Calculated properties

compound  symmetry  case  functional  result  lab value
CrV2TiN4  Imma  Imma ordered phase, 62% dissimilar pairs  MACE-MPA-0 (machine-learned potential)  volume 9 Å³ per atom  -
CH7N7O4  Pc  +3.6% biaxial strain parallel to (001)  r2SCAN+D3(BJ)  lattice constant a 3.511 Å; lattice constant b 7.542 Å; lattice constant c 13.28 Å; density 1.716 g/cm³; mean distance to the nearest neighbour 1.117 Å; shortest distance from H to its first shell of neighbours 1.007 Å  CH7N7O4 (Pc): a = 3.599 Å (single crystal, 293 K, single-crystal X-ray diffraction, on the paper's own axes)
Hf3SeTe5  P3m1  -  HSE12s  density of states within about 0.2 eV of the Fermi level 0.145 states/eV per atom  -
Sn3Ge2Si7  P3m1  -  PBEsol  formation energy 0.1 eV per atom  -